compound; space group; case; lab value; theory; result
La2YLuO6; P3m1; -; -; PBE; "lattice parameter along the a axis 3.798 Å; c-axis length 12.06 Å; ρ 7.029 g/cc; mean nearest-neighbour distance 2.316 Å; shortest center-to-vertex distance in the O coordination polyhedron 2.180 Å; maximum distance from O to its first-shell neighbors 3.125 Å"
TaWTe4; -; sheet; -; PBEsol; "lattice parameter along the a axis 3.555 Å; lattice parameter b 6.164 Å; mean nearest-neighbour distance 2.737 Å; thickness between the outermost atoms 3.822 Å; shortest center-to-vertex distance in the W coordination polyhedron 2.723 Å; maximum distance from W to its first-shell neighbors 2.743 Å"
PtPdSe4; P21/c; +3% uniaxial strain along [010]; -; rev-vdW-DF2; "lattice parameter along the a axis 5.908 Å; c-axis length 5.756 Å; ρ 7.513 g/cc; mean nearest-neighbour distance 2.447 Å; shortest center-to-vertex distance in the Se coordination polyhedron 2.439 Å; maximum distance from Se to its first-shell neighbors 2.475 Å"
ordered InP0.125As0.875; R3, rhombohedral; -1.5% uniaxial strain along [1-100]; -; PBE; "lattice parameter along the a axis 10.53 Å; c-axis length 13.11 Å; ρ 5.777 g/cc; mean nearest-neighbour distance 2.634 Å; shortest center-to-vertex distance in the As coordination polyhedron 2.644 Å; maximum distance from As to its first-shell neighbors 2.740 Å"
hcp Au; P63/mmc; +0.5% biaxial strain in the (11-20) plane; "unstrained Au (Fm-3m): density 19.3 g/cm³ (pure); unstrained Au (P63/mmc): a = 2.9, c = 4.88 Å (diffraction)"; PBE; "lattice parameter along the a axis 2.924 Å; c-axis length 4.898 Å; ρ 18.18 g/cc; mean nearest-neighbour distance 2.889 Å; shortest center-to-vertex distance in the Au coordination polyhedron 2.889 Å; maximum distance from Au to its first-shell neighbors 2.975 Å"
Fe5Co3; Im-3m, cubic; -; -; PBE; "lattice parameter along the a axis 5.705 Å; ρ 8.156 g/cc; mean nearest-neighbour distance 2.470 Å"
ordered RuGe0.75Sn0.25; R3, rhombohedral; +0.8% biaxial strain in the (0001) plane; -; PBEsol; "lattice parameter along the a axis 6.930 Å; c-axis length 8.632 Å; ρ 10.28 g/cc; mean nearest-neighbour distance 2.496 Å; shortest center-to-vertex distance in the Ge coordination polyhedron 2.480 Å; maximum distance from Ge to its first-shell neighbors 3.100 Å"
YW2CoO8; P2, monoclinic; -; -; PBE+U; "lattice parameter along the a axis 5.222 Å; lattice parameter b 5.835 Å; c-axis length 9.871 Å; conventional-cell β 93.30 °"
ordered InGa0.5Al0.5O3; P-6m2, hexagonal; +0.75% uniaxial strain along [0001]; -; PBEsol; "lattice parameter along the a axis 3.286 Å; c-axis length 12.07 Å; ρ 6.212 g/cc; mean nearest-neighbour distance 1.968 Å; shortest center-to-vertex distance in the Al coordination polyhedron 1.884 Å; maximum distance from Al to its first-shell neighbors 1.897 Å"
CaH2; P42/mnm; at 16 GPa; CaH2 (distorted PbCl2 type, Pnma) at ambient pressure: density 1.9 g/cm³; PBE; "lattice parameter along the a axis 4.341 Å; c-axis length 3.631 Å; ρ 2.043 g/cc; mean nearest-neighbour distance 2.018 Å; shortest Ca nearest-neighbor distance 2.018 Å"
NiCu3; Cmmm, orthorhombic; +2.4% biaxial strain in the (100) plane; -; PBEsol; "lattice parameter along the a axis 4.924 Å; lattice parameter b 7.180 Å; c-axis length 2.573 Å; ρ 9.104 g/cc; mean nearest-neighbour distance 2.462 Å; shortest center-to-vertex distance in the Cu coordination polyhedron 2.462 Å"
ZrWC; P3m1, trigonal; -0.75% biaxial strain in the (11-20) plane; -; r²SCAN; "lattice parameter along the a axis 3.126 Å; c-axis length 5.031 Å; ρ 11.13 g/cc; mean nearest-neighbour distance 2.183 Å; shortest center-to-vertex distance in the W coordination polyhedron 2.139 Å; maximum distance from W to its first-shell neighbors 2.150 Å"
CaCu5-type LaNi5; -; -; a = 5.013, c = 3.986 Å (CaCu5 type, 298 K, X-ray diffraction), density 8.3 g/cm³ (298 K, as-cast); PBE; "lattice parameter along the a axis 5.000 Å; c-axis length 3.983 Å; ρ 8.328 g/cc; mean nearest-neighbour distance 2.531 Å"
NbWSe4; -; 2D slab; -; PBE; "lattice parameter along the a axis 3.407 Å; lattice parameter b 5.894 Å; mean nearest-neighbour distance 2.563 Å; thickness between the outermost atoms 3.414 Å; shortest center-to-vertex distance in the W coordination polyhedron 2.547 Å; maximum distance from W to its first-shell neighbors 2.571 Å"
AlB3N4; Imm2, orthorhombic; at 2 GPa; -; PBE+D3(BJ); "lattice parameter along the a axis 2.631 Å; lattice parameter b 12.58 Å; c-axis length 4.697 Å; ρ 2.466 g/cc; mean nearest-neighbour distance 1.496 Å; shortest center-to-vertex distance in the N coordination polyhedron 1.363 Å"
PtAuSn8; C222, orthorhombic; -; -; PBE; "lattice parameter along the a axis 6.638 Å; lattice parameter b 11.76 Å; c-axis length 6.565 Å; ρ 8.693 g/cc; mean nearest-neighbour distance 2.843 Å; shortest center-to-vertex distance in the Au coordination polyhedron 2.917 Å"
Ti2WAl9; P4/mmm, tetragonal; -0.8% uniaxial strain along [001]; -; PBEsol; "lattice parameter along the a axis 3.971 Å; c-axis length 11.60 Å; ρ 4.743 g/cc; mean nearest-neighbour distance 2.751 Å; shortest center-to-vertex distance in the Al coordination polyhedron 2.726 Å; maximum distance from Al to its first-shell neighbors 2.814 Å"
wurtzite CuI; P63mc, hexagonal; +1.6% uniaxial strain along [0001]; "unstrained CuI (marshite, F-43m): density 5.71 g/cm³ (X-ray density from cell); unstrained CuI (wurtzite, P63mc): a = 4.31 Å (298 K)"; PBE; "lattice parameter along the a axis 4.271 Å; c-axis length 7.171 Å; ρ 5.584 g/cc; mean nearest-neighbour distance 2.639 Å; shortest center-to-vertex distance in the I coordination polyhedron 2.639 Å; maximum distance from I to its first-shell neighbors 2.646 Å"
ScGaO3; R3c; -; -; PBE; "lattice parameter along the a axis 5.229 Å; c-axis length 13.96 Å; ρ 4.902 g/cc; mean nearest-neighbour distance 1.980 Å; shortest Ga nearest-neighbor distance 1.954 Å"
TiWRu2; P4/mmm, tetragonal; -3% biaxial strain in the (001) plane; -; r²SCAN; "lattice parameter along the a axis 2.888 Å; c-axis length 6.827 Å; ρ 12.65 g/cc; mean nearest-neighbour distance 2.627 Å; shortest center-to-vertex distance in the Ru coordination polyhedron 2.591 Å; maximum distance from Ru to its first-shell neighbors 3.188 Å"
ordered Ca0.5Sr0.5TiO3; Pmm2, orthorhombic; -; -; PBE; "lattice parameter along the a axis 3.879 Å; lattice parameter b 7.755 Å; c-axis length 4.078 Å; ρ 4.324 g/cc; mean nearest-neighbour distance 2.013 Å"
LiHTa2O6; R3, rhombohedral; at 20 GPa; -; PBE; "lattice parameter along the a axis 4.741 Å; c-axis length 13.80 Å; ρ 8.638 g/cc; mean nearest-neighbour distance 1.700 Å; shortest center-to-vertex distance in the H coordination polyhedron 1.473 Å; maximum distance from H to its first-shell neighbors 1.473 Å"
RuNiSi2; P21; +2% uniaxial strain along [010]; -; r²SCAN; "lattice parameter along the a axis 4.531 Å; lattice parameter b 4.705 Å; c-axis length 4.538 Å; ρ 7.412 g/cc; mean nearest-neighbour distance 2.360 Å; shortest center-to-vertex distance in the Ni coordination polyhedron 2.340 Å"
kesterite-type Cu2ZnSnS4; -; -; a = 5.427, c = 10.854 Å (kesterite), density 4.49 g/cm³ (tetragonal); PBE; "lattice parameter along the a axis 5.468 Å; c-axis length 10.94 Å; ρ 4.463 g/cc; mean nearest-neighbour distance 2.343 Å"
NaCoTi3O8; Cm, monoclinic; -; -; PBE+U; "lattice parameter along the a axis 12.41 Å; lattice parameter b 3.842 Å; c-axis length 6.504 Å; conventional-cell β 107.7 °"
ZB GaAs; -; at 4 GPa; "GaAs (F-43m): a = 5.65 Å (unstrained); GaAs (zincblende, F-43m) at ambient pressure: density 5.32 g/cm³ (300 K)"; PBE; "lattice parameter along the a axis 5.662 Å; ρ 5.293 g/cc; mean nearest-neighbour distance 2.452 Å; average nearest-neighbor distance at the 4-coordinate Ga site 2.452 Å"
orthorhombic LaScO3; Pnma, orthorhombic; -1% biaxial strain in the (001) plane; "LaScO3 (Pnma): a = 5.791, b = 8.095, c = 5.68 Å (diffraction, on the paper's own axes); unstrained LaScO3 (perovskite, Pnma): density 5.786 g/cm³ (from unit-cell volume)"; PBEsol; "lattice parameter along the a axis 5.715 Å; lattice parameter b 7.966 Å; c-axis length 5.690 Å; ρ 5.945 g/cc; mean nearest-neighbour distance 2.140 Å; shortest center-to-vertex distance in the Sc coordination polyhedron 2.083 Å"
ordered In0.75Ga0.25As; R3m, rhombohedral; -; -; r²SCAN; "lattice parameter along the a axis 4.244 Å; c-axis length 41.67 Å; ρ 5.472 g/cc; mean nearest-neighbour distance 2.571 Å"
ordered Ta0.75Nb0.25C; Cmmm, orthorhombic; +3% uniaxial strain along [001]; -; PBE; "lattice parameter along the a axis 6.268 Å; lattice parameter b 8.935 Å; c-axis length 3.260 Å; ρ 12.44 g/cc; mean nearest-neighbour distance 2.231 Å; shortest center-to-vertex distance in the Nb coordination polyhedron 2.244 Å"
MoVTe2Se2; P3m1, trigonal; +1.5% biaxial strain in the (0001) plane; -; rev-vdW-DF2; "lattice parameter along the a axis 3.487 Å; c-axis length 13.16 Å; ρ 6.710 g/cc; mean nearest-neighbour distance 2.597 Å; shortest center-to-vertex distance in the Mo coordination polyhedron 2.567 Å; maximum distance from Mo to its first-shell neighbors 2.735 Å"
ordered In0.75Ga0.25Te; P3m1, trigonal; -2% biaxial strain in the (0001) plane; -; r²SCAN+D3(BJ); "lattice parameter along the a axis 4.167 Å; c-axis length 17.86 Å; ρ 5.717 g/cc; mean nearest-neighbour distance 2.736 Å; shortest center-to-vertex distance in the Ga coordination polyhedron 2.605 Å; maximum distance from Ga to its first-shell neighbors 2.699 Å"
ordered In0.8Ga0.2As; Imm2, orthorhombic; -; -; r²SCAN; "lattice parameter along the a axis 4.256 Å; lattice parameter b 21.30 Å; c-axis length 6.020 Å; ρ 5.500 g/cc; mean nearest-neighbour distance 2.569 Å; shortest center-to-vertex distance in the Ga coordination polyhedron 2.463 Å"